Computed values

fluorite-type PtSn<sub>2</sub> (#225) by r²SCAN+SOC -> electronic density of states near the Fermi level (within about 0.2 eV) 0.314 states/eV per atom, average v<sub>F</sub> 8.592 10⁵ m/s
CdBeSSe (Cm) by DFT (PBEsol) -> ΔE<sub>f</sub> -0.66 eV atom⁻¹
tetragonal F2 S1 Sr2 (#139) by DFT (PBEsol) -> single-crystal elastic constant C44 9.04 GPa, maximum zone-centre vibrational frequency of the computational cell 332.8 cm-1, Hill-averaged Poisson ratio 0.335, aggregate compressional wave velocity V<sub>P</sub> 4.487 km/s, v<sub>t</sub> (polycrystal) 2.235 km/s, elastic Debye temperature θ<sub>D</sub> 280.0 K
monoclinic I2 Se2 Zr1 (#12), biaxial ε<sub>∥</sub> = +1%, (001) plane by HSE06+D3(BJ) -> calculated direct gap E<sub>g</sub>,dir 1.828 eV, energy relative to the unstrained structure 1.421 meV per atom, average of the two in-plane principal stresses (tension taken as positive) 0.732 GPa
vacancy-ordered double perovskite Rb<sub>2</sub>SnCl<sub>6</sub> by DFT (PBEsol) (remark: without LO-TO splitting) -> highest-frequency Γ mode without LO–TO splitting 300 cm-1 [experiment: highest zone-centre phonon = 318.2 cm⁻¹ (single crystal, 295 K, Raman)]
trigonal In1 Na1 Se2 (#164), biaxial ε<sub>∥</sub> = -3%, (0001) plane by DFT (PBEsol) (remark: doubtful) -> static ε<sub>r</sub> 15.2
trigonal Al3 As2 Ga1 N2 (#156) by r²SCAN+SOC -> electronic density of states near the Fermi level (within about 0.2 eV) 0.069 states/eV per atom
cubic Al1 Cu1 Ni1 Zr1 (#216) by DFT-LDA -> electronic density of states near the Fermi level (within about 0.2 eV) 0.425 states/eV per atom, average v<sub>F</sub> 3.840 10⁵ m/s
tetragonal Cr1 V5 (#123) by r2SCAN meta-GGA (remark: without LO-TO splitting) -> highest-frequency Γ mode without LO–TO splitting 286 cm-1
cubic In1 Sn1 (#221) by DFT-LDA (remark: without LO-TO splitting) -> highest-frequency Γ mode without LO–TO splitting 90 cm-1
monoclinic Li2 Pb1 Se3 Sn1 (#8) by r2SCAN meta-GGA -> reciprocal of the direction-averaged inverse hole effective mass 0.560 m0, maximum zone-centre vibrational frequency of the computational cell 378.8 cm-1, Li<sub>2</sub>Sn<sub>2</sub>Se<sub>3</sub>–Li<sub>2</sub>Pb<sub>2</sub>Se<sub>3</sub> mixing energy (C2/m endmembers as reference) -0.982 meV per atom
cubic Au1 In1 Zr1 (#216) by HSE06 hybrid DFT -> calculated direct gap E<sub>g</sub>,dir 0.883 eV
cubic Ag5 Y1 (#216) by MACE-MPA-0 (machine-learned potential) -> ΔE<sub>f</sub> -0.18 eV atom⁻¹
hexagonal Ga1 Ge1 La1 (#191) by MACE-MPA-0 (machine-learned potential) -> ΔE<sub>f</sub> -0.73 eV atom⁻¹
tetragonal Ag1 Au1 Cu1 Pd1 (#99) by optB88-vdW -> ΔE<sub>f</sub> -0.09 eV atom⁻¹
orthorhombic Hg1 Mg1 S2 (#31) by DFT (PBEsol) -> calculated E<sub>gap</sub> 1.30 eV
hexagonal Ba1 Bi1 Ca1 H1 (#187) by HSE06 hybrid DFT -> a 5.263 Å, unit-cell edge length c 4.926 Å, density ρ 5.444 g/cm³, mean NN distance 2.751 Å, average bond length from Bi to its 3 closest atoms 3.039 Å
tetragonal Ca1 Ir1 Sn1 (#129), biaxial ε<sub>∥</sub> = -1.5%, (001) plane by r2SCAN meta-GGA -> lowest q = 0 optical phonon frequency ν<sub>opt</sub> (minus sign if imaginary) 89.80 cm-1
hexagonal Ag1 Li1 Na1 Sb1 (#186) by HSE06 hybrid DFT -> volume per atom 22.2 Å^3/atom
monoclinic Al5 Cu2 Ru3 (#10) by MACE-MPA-0 (machine-learned potential) -> volume per atom 13.4 Å^3/atom
orthorhombic Ga1 O4 Sc1 Zn1 (#74) by r²SCAN+D3(BJ) -> volume per atom 11.0 Å^3/atom
rhombohedral Au2 In1 Sb1 (#166) by r2SCAN meta-GGA -> volume per atom 22.9 Å^3/atom
monoclinic Ag2 S3 Te1 (#9) by r2SCAN meta-GGA -> calculated E<sub>gap</sub> 1.57 eV
trigonal Cl2 H1 K3 (#164), uniaxial strain ε = +1.5% along [11-20] by DFT (PBEsol) -> static ε<sub>r</sub> 6.4